Computed values

1. K2TiH6 (space group #189): PBEsol+DMFT largest screened d-shell local moment in the paramagnetic phase 0.000 μB, largest instantaneous d-shell magnetic moment 1.562 μB
2. PtS2 (space group P63mc): rev-vdW-DF2 atomic volume 19.2 Å³ per atom; vs experimental value: PtS2 (P-3m1): volume 18.26 Å³/atom (diffraction)